First-principles data

[LDA] monoclinic SrCaY2O8 [Cm, no. 8]: N(E) within ~0.4 eV of EF = 0.921 states/eV per atom
[LDA] cubic CaPb3 [Pm-3m, no. 221], -3% biaxial strain in the (001) plane: strain energy Es = 9.749 meV/atom, mean in-plane normal stress in the tension-positive convention = -1.879 GPa
[GGA-PBEsol] monoclinic ZrTi2PdNi3P4 [Pm, no. 6], +1.5% biaxial strain in the (001) plane: N(E) within ~0.4 eV of EF = 0.458 states/eV per atom, strain energy Es = 5.348 meV/atom, mean in-plane normal stress in the tension-positive convention = 4.173 GPa
[HSE06+D3] hexagonal WS2 [P-6m2, no. 187], at 3 GPa: volume per atom = 18 Å^3/atom [experiment: WS2 (R3m) at ambient pressure: volume 17.74 Å³/atom (diffraction)]
[rev-vdW-DF2] monoclinic HfZrV2Se8 [P2/m, no. 10], at 4 GPa: d_max from Hf to its first coordination shell = 2.628 angstrom, ΔV/V = -8.220 %
[MACE-MPA-0 (machine-learned potential)] trigonal PdAuSb2 [P-3m1, no. 164]: incompressibility = 85 GPa
[GGA-PBEsol] In5PSb4 [Cmmm]: volume per atom = 26 Å^3/atom
[HSE] tetragonal Sr4Hf3O10 [I4/mmm, no. 139], at 10 GPa: calculated VBM–CBM gap = 5.3 eV
[B3LYP] monoclinic LaTaO4: calculated VBM–CBM gap = 5.3 eV
[PET-OMat-S+D3(BJ) (machine-learned potential)] monoclinic C2H7ClN4O5 [P2_1/c, no. 14], at 6 GPa: frequency of the lowest Γ-point optical mode (negative values denote imaginary frequencies) = 69.22 1/cm
[LDA] trigonal MgCd4Zn3S8 [P3m1, no. 156]: calculated VBM–CBM gap = 1.3 eV
[LDA] Ir, -3% biaxial strain in the (110) plane: N(E) within ~0.2 eV of EF = 0.833 states/eV per atom, mean Fermi velocity ⟨vF⟩ = 8.415 10⁵ m/s, strain energy Es = 72.48 meV/atom, mean in-plane normal stress in the tension-positive convention = -28.74 GPa
[PET-OMAD-S (machine-learned potential)] trigonal PbCdSnS3 [P3m1, no. 156]: frequency of the lowest Γ-point optical mode (negative values denote imaginary frequencies) = 52.66 1/cm
[GGA-PBEsol] tetragonal MgBi2O6 [P4_2/mnm, no. 136], +1% biaxial strain in the (001) plane: reflectivity at 589 nm = 22.38 %, real refractive index (589 nm) = 2.646, extinction coefficient k at 589 nm = 0.585, real refractive index (193 nm) = 2.251, extinction coefficient k at 193 nm = 0.775
[BLYP+D3] rhombohedral CO2 [R-3c, no. 167], at 4 GPa (remark: without LO-TO splitting): highest-frequency Γ mode without LO–TO splitting = 2322 1/cm [experiment: CO2 (alpha-CO2 (cubic), Pa-3): highest zone-centre phonon 2344 cm⁻¹ (film, 65 K, infrared transmission spectroscopy)]
[r2SCAN+D3(BJ)] orthorhombic C6H2Br2N2O [P2_12_12_1, no. 19]: ΔEf = 0.1 eV atom⁻¹
[GGA-PBEsol] CaIrGaSn [Cmc21], at 1 GPa: N(E) within ~0.2 eV of EF = 0.476 states/eV per atom
[GGA-PBEsol] Pb3SnTe4 [C2/m], +1% biaxial strain in the (001) plane, other dimensions held: strain energy Es = 2.293 meV/atom, mean in-plane normal stress in the tension-positive convention = 1.107 GPa
[HSE06+D3] rhombohedral SrPtCl6 [R-3m, no. 166] (remark: doubtful: it relaxed to a cell whose proportions differ from the given one's by over 8%): calculated VBM–CBM gap = 3.1 eV
[r²SCAN] hexagonal Zr4ZnC2Bi [P-6m2, no. 187], +2% biaxial strain in the (10-10) plane: N(E) within ~0.2 eV of EF = 0.530 states/eV per atom, strain energy Es = 8.812 meV/atom, mean in-plane normal stress in the tension-positive convention = 3.910 GPa
[HSE] AlB2N2As [Fmm2] (remark: doubtful): hole effective mass (harmonic mean over directions) = 0.626 mₑ
[HSE06+D3] hexagonal Kr [P6_3/mmc, no. 194], at 8 GPa: ΔV/V = -47.76 %
[PET-OMat-S (machine-learned potential)] orthorhombic TiTaRh5Pt [Pmm2, no. 25]: shear modulus (VRH average) = 144.1 GPa, VRH-averaged elastic modulus E = 359.4 GPa, Poisson's ratio νH in the Hill approximation = 0.247, longitudinal wave speed cL in a polycrystal = 5.681 km/s, vt (polycrystal) = 3.294 km/s, Debye temperature ΘD from the average sound velocity = 444.6 K
[r²SCAN] cubic FeNi [Pm-3m, no. 221]: N(E) within ~0.2 eV of EF = 1.257 states/eV per atom, mean Fermi velocity ⟨vF⟩ = 3.235 10⁵ m/s, spin polarisation near the Fermi level = -78.12 %, maximum site-projected spin moment = 3.046 μ_B [experiment: Fe0.5Ni0.5 (alloy, Fm-3m): ordered moment 2.6 μB (for Fe, neutron diffraction and magnetometry)]